First-principles data

* HfCrRuAl in F-43m, no. 216, ferromagnetic alignment: WC maximum local spin moment 2.664 μB
* LaTa2Ge2 in I4/mmm, no. 139, +0.75% (100) biaxial strain: PBEsol near-Fermi-level density of states (DOS, window half-width ≈ 0.2 eV) 0.336 states/eV per atom, energy relative to the unstrained structure 0.941 meV atom⁻¹, mean in-plane stress (negative in compression) 0.950 GPa
* Sn2Si2SbPAs2 in C2: r2SCAN mean distance between the tin site and the 4 closest atoms 2.987 angstrom
* Zr4TiO5 in C2/m: mBEEF E_f -2.7 eV per atom
* Sc3Pd2Hg in P4/mmm, no. 123: PET-OMat-S (machine-learned potential) (remark: without LO-TO splitting) maximum zone-center phonon frequency (no LO-TO splitting) 242 cm^-1
* BF2 in P21/c, at 0.5 GPa: r2SCAN+D3(BJ) cell volume per atom 12 Å³ per atom [experimental value: BF2 (P21/c) at ambient pressure: volume = 14.07 Å³/atom (diffraction)]
* Fe4CoNi15 in P4/mmm, no. 123, under 3 GPa: PBEsol magnetization M 1.1 μB/atom
* Ga2Al2PSb3 in P1, no. 1, P1 atomic arrangement with 42% mixed pairs: r2SCAN E_f -0.3 eV per atom
* TaCo2 in Fd-3m, no. 227, under biaxial strain of +1.5% in the (001) plane, other dimensions fixed: HSE06 magnetization M 1.4 μB/atom
* PbSi6C3Ge4 in Imm2, no. 44: r2SCAN E_f 0.3 eV per atom
* Zr5Ga6 in Cmmm, no. 65: PET-MAD-S 1.6 (machine-learned potential) frequency of the lowest Γ-point optical mode (negative values denote imaginary frequencies) 59.37 cm^-1
* C14N2H6SeS in P1, no. 1: r2SCAN+D3(BJ) frequency of the lowest Γ-point optical mode (negative values denote imaginary frequencies) 54.95 cm^-1
* Fe5CoPd2Ni2 in P4/mmm, +2% biaxial strain in the (001) plane, other dimensions held: r2SCAN near-Fermi-level density of states (DOS, window half-width ≈ 0.2 eV) 0.668 states/eV per atom, near-E_F spin polarization -60.56 %, maximum local spin moment 3.324 μB, energy relative to the unstrained structure 10.43 meV atom⁻¹, mean in-plane stress (negative in compression) 6.566 GPa
* AgCo4 in I4/m, no. 87, at the lattice parameters of RhCo4: BEEF-vdW near-Fermi-level density of states (DOS, window half-width ≈ 0.2 eV) 0.914 states/eV per atom, near-E_F spin polarization -69.14 %, maximum local spin moment 1.629 μB
* SrLaPt2P2 in P-3m1, -1% biaxial strain in the (0001) plane: MS-PBEl near-Fermi-level density of states (DOS, window half-width ≈ 0.2 eV) 0.251 states/eV per atom, energy relative to the unstrained structure 3.806 meV atom⁻¹, mean in-plane stress (negative in compression) -2.717 GPa
* strontium titanium oxide in R3m, no. 160: HSE06 calculated E_gap 3.3 eV [experimental value: SrTiO3 (perovskite): band gap = 3.2 eV (approximate value)]
* RbZn4P3 in R-3m, no. 166: TASK calculated E_gap 1.0 eV
* AuSeO3 in P2_1/m, no. 11: r2SCAN calculated E_gap 0.0 eV
* Sc8ZrC6 in R-3, no. 148, under 1.5 GPa: r2SCAN+SOC near-Fermi-level density of states (DOS, window half-width ≈ 0.4 eV) 0.423 states/eV per atom
* CoIrSi4 in P4/mmm: r2SCAN (remark: without LO-TO splitting) maximum zone-center phonon frequency (no LO-TO splitting) 422 cm^-1
* VSn2PtSe8 in P3m1, no. 156, +1.6% [0001] uniaxial strain: HSEsol calculated E_gap 0.0 eV
* Ta2Co2SiGe in Pm, no. 6: HISS cell volume per atom 14 Å³ per atom
* Fe4IrNiSi2 in P-4m2, no. 115: LDA calculated E_gap 0.0 eV
* Ti4CoCu8Al3 in P4/mmm, no. 123: r2SCAN near-Fermi-level density of states (DOS, window half-width ≈ 0.4 eV) 0.548 states/eV per atom, near-E_F spin polarization 4.19 %, maximum local spin moment 1.806 μB
* Cd2TeCl2 in P-3m1: PBEsol+D3(BJ) near-Fermi-level density of states (DOS, window half-width ≈ 0.2 eV) 0.077 states/eV per atom
* HfRe2S3Se2Te in Cm, no. 8, -2.4% (001) biaxial strain: HSE06 calculated E_gap 1.0 eV
* cubic double perovskite Sr2CrTaO6, spin polarisation off: LDA+U calculated E_gap 0.0 eV
* AgCu2O4 in Imma, no. 74, -1.5% (010) biaxial strain: PET-OMat-S (machine-learned potential) cell volume per atom 13 Å³ per atom
* Rb2TeSeS4 in P1, no. 1, -2.4% [001] uniaxial strain: LDA calculated minimum direct band gap 1.276 eV
* MgAl in C2/m, no. 12: HSE06 near-Fermi-level density of states (DOS, window half-width ≈ 0.2 eV) 0.343 states/eV per atom
* Sr2SOCl2 in C2, no. 5: HSE06+D3 electron effective mass m* 0.81 m₀
* KTlInF7 in Amm2, no. 38: HSE06 a 4.234 angstrom, lattice parameter b 6.806 angstrom, lattice parameter c 11.08 angstrom, mass density 5.112 g/cm^3, avg. NN distance r_NN 2.223 angstrom